Relaxed structures from a DFT study of GaN (P63mc) with Pb on 2.78% of the Ga sites (1.2×10²¹ cm⁻³); periodic array of neutral dopants, at the undoped r2SCAN lattice

They can include metastable forms, forms that only their symmetry keeps from distorting, and reference structures, such as a clean host or a free molecule. Many lattices were held, and may come from another functional.

A doped cell (35 Ga, 36 N and 1 Pb atoms, net moment 0.9 μB), relaxed in r2SCAN on the undoped crystal's lattice:
72
Lattice="4.7758 -8.2719 0 -4.7758 -8.2719 0 0 0 -10.3689" pbc="T T T"
Ga -1.609 -11.936 -10.363
Ga 1.61 -11.936 -10.363
Ga -3.181 -9.213 -10.363
Ga 3.182 -9.213 -10.364
Ga -1.572 -6.425 -10.363
Ga 1.573 -6.426 -10.363
N 0.001 -14.706 -8.401
N -1.614 -11.938 -8.427
N 1.615 -11.939 -8.427
N -3.185 -9.216 -8.428
N 0.001 -9.191 -8.414
N 3.187 -9.216 -8.428
N -1.571 -6.42 -8.428
N 1.572 -6.42 -8.428
N 0.001 -3.677 -8.414
Ga 0.001 -12.834 -7.842
Ga -1.592 -10.111 -7.771
Ga 1.593 -10.111 -7.771
Ga -3.154 -7.371 -7.842
Ga 0.001 -7.353 -7.771
Ga 3.154 -7.371 -7.842
Ga -1.588 -4.594 -7.774
Ga 1.589 -4.595 -7.775
Ga 0.001 -1.842 -7.774
N 0.001 -12.642 -5.928
N -2.987 -7.467 -5.929
N 2.988 -7.467 -5.929
N -1.588 -10.109 -5.823
N 1.59 -10.109 -5.823
N 0.001 -7.357 -5.823
N -1.594 -4.597 -5.818
N 1.595 -4.597 -5.818
N 0.001 -1.837 -5.817
Ga -1.606 -11.915 -5.183
Ga 1.608 -11.915 -5.183
Ga -3.162 -9.222 -5.183
Ga 0.001 -9.192 -5.191
Ga 3.163 -9.222 -5.183
Ga -1.555 -6.438 -5.184
Ga 1.556 -6.438 -5.183
Ga 0.001 -3.677 -5.186
Pb 0.001 -14.707 -5.138
N -1.586 -11.951 -3.227
N 1.587 -11.951 -3.227
N -3.183 -9.185 -3.228
N 0.001 -9.192 -3.237
N 3.185 -9.185 -3.227
N -1.596 -6.438 -3.227
N 1.598 -6.438 -3.227
N 0.001 -3.677 -3.236
N 0.001 -14.706 -2.881
Ga -1.589 -10.11 -2.595
Ga 1.59 -10.109 -2.595
Ga 0.001 -7.356 -2.595
Ga -1.591 -4.596 -2.595
Ga 1.593 -4.596 -2.595
Ga 0.001 -1.839 -2.595
Ga 0.001 -12.825 -2.509
Ga -3.146 -7.375 -2.509
Ga 3.148 -7.375 -2.509
N 0.001 -12.839 -0.574
N -1.588 -10.109 -0.648
N 1.589 -10.108 -0.648
N -3.159 -7.368 -0.574
N 0.001 -7.357 -0.648
N 3.16 -7.368 -0.574
N -1.588 -4.594 -0.647
N 1.589 -4.594 -0.647
N 0.001 -1.843 -0.647
Ga 0.001 -14.706 -0.006
Ga 0.001 -9.191 0.001
Ga 0.001 -3.677 0
